DFT results

Sm3Os (space group Pnma) / r²SCAN / density: 9.41 g/cm³ / energy above competing phases: -10 meV/atom / states at Fermi level: 0.74 per eV per atom
NdVO3 (space group Pnma) / r2SCAN+U / density: 6.79 g/cm³ / energy above competing phases: -109 meV/atom; vs experimental value: density 6.868 g/cm³ (perovskite, from unit-cell volume)
rhombohedral TlSmTe₂ (space group R-3m) / r2SCAN+rVV10 / density: 7.17 g/cm³ / energy above competing phases: -44 meV/atom; vs experimental value: density 7.08 g/cm³ (α-NaFeO2 type, X-ray density)
monoclinic Lu₂TaW₂Si₄ (space group P2₁/c) / PBE / bulk modulus: 166 GPa
triclinic GaAl₃Te₆ (space group P1) / HSE06 / calculated least direct gap: 1.82 eV
tetragonal K₃AgO₂ (space group P4₂/mcm) / HSE06 / net magnetic moment: 0.00 μB/atom
CsTl2I4 (space group I4/mmm) / HSE06 / calculated band gap: 1.20 eV
rhombohedral BaFe(SO₄)₂ (space group R-3) / r2SCAN+U (remark: the magnetic order is undecided) / net magnetic moment: 0.33 μB/atom
rhombohedral Sr₂CrRuO₆ (space group R-3), double counting: following, kelvin: 600 / PBEsol+DMFT at 600 K, paramagnetic / gap of the paramagnet by DMFT: 1.4 eV / paramagnet's largest lasting local moment along one axis by DMFT: 2.8 μB / largest instantaneous local moment along one axis by DMFT: 3.02 μB
trigonal Lu₄O₄TeSe (space group P-3m1) / rev-vdW-DF2 / net magnetic moment: 0.00 μB/atom
L12-ordered NiPd₃ / r²SCAN / formation energy: 0.03 eV/atom
rhombohedral BaAc₂Ge₂O₈ (space group R-3m) / r²SCAN / formation energy: -2.87 eV/atom
hexagonal LaCo₄B (space group P6/mmm), no spin / r²SCAN / calculated band gap: 0.00 eV
NaFeZr2F11 (space group C2/m) / PBE / density: 3.48 g/cm³ / energy above competing phases: -12 meV/atom / cohesive energy: 5.35 eV/atom
hexagonal LaRu₃Ge₂ (space group P6/mmm) / r²SCAN / calculated band gap: 0.00 eV
tetragonal BeFe₂SCl₄ (space group I4₁/amd) / r2SCAN+U / density: 2.79 g/cm³ / energy above competing phases: 146 meV/atom
Bi2O2S (space group Pnnm) / r²SCAN / formation energy: -1.04 eV/atom
Ca2FeO4 (space group P31m) / r2SCAN+U / calculated band gap: 1.42 eV
Lu(OH)3 (space group P63/m) / r2SCAN+D4 / formation energy: -2.10 eV/atom
tetragonal Mn₂PtGa (space group I-4m2) / PBE / volume: 13.9 Å³/atom
tetragonal Rb₃MgH₅ (space group I4/mcm) / HSE06 / calculated least direct gap: 4.06 eV
rhombohedral Li₄NbS₂Cl₃ (space group R3m) / HSE06+D3 / calculated least direct gap: 1.85 eV / density: 3.26 g/cm³ / energy above competing phases: 31 meV/atom
Ca2Eu3Br4F6 (space group I4mm) / r2SCAN+rVV10 / volume: 19.1 Å³/atom
hexagonal La₂In₂I (space group P6₃/mmc) / PBE / formation energy: -0.75 eV/atom
LiLuO2 (space group I41/amd) / PBE / net magnetic moment: 0.00 μB/atom
Sb2O3 (space group R-3m) / PBE / volume: 20.9 Å³/atom; vs experimental value: Sb2O3 (Fd-3m): volume 17.10 Å³/atom (diffraction)
rhombohedral NH₄GeCl₃ (space group R3m) / r2SCAN+D4 / volume: 17.2 Å³/atom
tetragonal LuCo₄B₄ (space group P4₂/nmc) / r²SCAN / formation energy: -0.43 eV/atom
rhombohedral LiBi₃O₆ (space group R3) / HSE06 / calculated band gap: 1.66 eV
rock-salt sodium fluoride / r²SCAN / density: 2.88 g/cm³ / energy above competing phases: -623 meV/atom / cohesive energy: 3.93 eV/atom; vs experimental value: density 2.78 g/cm³ (villiaumite), cohesive energy 3.97 eV per atom (with the zero-point energy taken out)
rhombohedral YThAsTe₂ (space group R3m) / HSE06 / calculated band gap: 0.85 eV
orthorhombic ZrSeCl₂ (space group Pnma) / r²SCAN / density: 3.42 g/cm³ / cohesive energy: 4.58 eV/atom